MgSnO2 in I4mm / r²SCAN / cell length a: 3.813 angstrom / length of lattice vector c: 9.328 angstrom / theoretical density: 4.286 g/cc / average nearest-neighbor distance: 2.053 angstrom / average distance from Mg to its 4 nearest neighbors: 2.018 angstrom
Cd3SbCl3 in Pm / MACE-MPA-0 (machine-learned potential) / atomic volume: 37.8 Å3/atom
diphosphorus triselenide in P-3m1 / rev-vdW-DF2 (remark: without LO-TO splitting) / highest-frequency Γ mode without LO–TO splitting: 355 cm-1
RbNa2BN2 in I4/mmm / SCAN / effective mass of electrons: 0.41 m_e
GaSb3As4 in P-3m1 / HSE (remark: without LO-TO splitting) / highest-frequency Γ mode without LO–TO splitting: 194 cm-1
NbWRu6Si4 in I4/mmm, under an applied pressure of 4 GPa / LDA / near-Fermi-level density of states (DOS, window half-width ≈ 0.4 eV): 0.495 states/eV per atom
Sr2GaNbO6 in I4/m / GGA-PBEsol (remark: doubtful: the cell is unstable against strain in DFT) / c11: 287.8 GPa / c12: 88.64 GPa / c13: 124.8 GPa / c33: 293.8 GPa / c44: -44.69 GPa
MgPtZnIn in F-43m / PET-OMAD-S (machine-learned potential) / atomic volume: 16.8 Å3/atom
In2SeS in Cm, -2% strain applied along the [010] axis / PBEsol on HSE06 bands with spin–orbit coupling / directionally averaged electron mobility at 300 K: 154.4 cm²/Vs / electron mobility parallel to the applied stress at 300 K: 113.1 cm²/Vs / average μe perpendicular to the stress direction at T = 300 K: 175.1 cm²/Vs / direction-averaged hole drift mobility at 300 K: 95.20 cm²/Vs / 300 K mobility of holes in the loading direction: 76.11 cm²/Vs / average hole mobility perpendicular to the stress at 300 K: 104.7 cm²/Vs
Mg4Co in I4/m / PBEsol+SOC / near-Fermi-level density of states (DOS, window half-width ≈ 0.2 eV): 0.419 states/eV per atom
LiIrSe2 in R-3m / BEEF-vdW / incompressibility: 59 GPa
Sc4TiO8 in C2/m, -0.75% equibiaxial strain in (010) / DD-r²SCANH / calculated minimum direct energy gap: 5.364 eV
bismuth oxyselenide in I4/mmm, shear strain of +1.2% between the [100] and [001] directions / r²SCAN / frequency of the lowest Γ-point optical mode (negative values denote imaginary frequencies): 21.27 cm-1 / average lattice thermal conductivity at 300 K: 1.718 W/m·K / phonon thermal conductivity κph in the plane normal to c at 300 K: 2.087 W/m·K / κL,c(300 K): 0.978 W/m·K / directionally averaged lattice thermal conductivity at 300 K without isotope scattering: 1.723 W/m·K; vs experiment: unstrained Bi2O2Se (I4/mmm): thermal conductivity = 1 W/(m K) (polycrystal, 295 K, measured total); unstrained Bi2O2Se (I4/mmm): thermal conductivity = 1.74 W/(m K) (single crystal, in the basal plane, 300 K, frequency-domain thermoreflectance), thermal conductivity = 0.92 W/(m K) (single crystal, along c, 300 K, frequency-domain thermoreflectance)
La2MgZnN in P4/mmm, under an applied pressure of 4.5 GPa / AM05 / near-Fermi-level density of states (DOS, window half-width ≈ 0.2 eV): 0.671 states/eV per atom
Ca2C4N4Se3S in P1 / GGA-PBEsol / static dielectric constant ε0: 8.5
CuAl3 in Pm-3m / r²SCAN / electron-phonon resistivity at 300 K: 4.5 μΩ-cm
SiGe3 in Cmcm / HSE (remark: doubtful: it includes the strain energy of another functional's geometry) / formation energy from the elements: 0.01 eV per atom
TaMnIrAl in F-43m, +1.5% strain applied along the [111] axis / LDA / frequency of the lowest Γ-point optical mode (negative values denote imaginary frequencies): 167.8 cm-1
Cs2GeCl5I in I4mm / HISS / calculated bandgap energy: 2.58 eV
YLu3S8 in P1 / r²SCAN / incompressibility: 79 GPa
AlAsSiSe in P3m1 / AFQMC / cohesive energy: 3.975 eV per atom
TeSnO4 in P2_13 / r²SCAN+rVV10 (remark: doubtful) / directionally averaged hole effective mass (harmonic mean): 3.517 m_e
LaIr2B2 in Fddd / GGA-PBEsol / atomic volume: 15.0 Å3/atom
Zr5VC6 in P-3m1 / r²SCAN+rVV10 / near-Fermi-level density of states (DOS, window half-width ≈ 0.4 eV): 0.250 states/eV per atom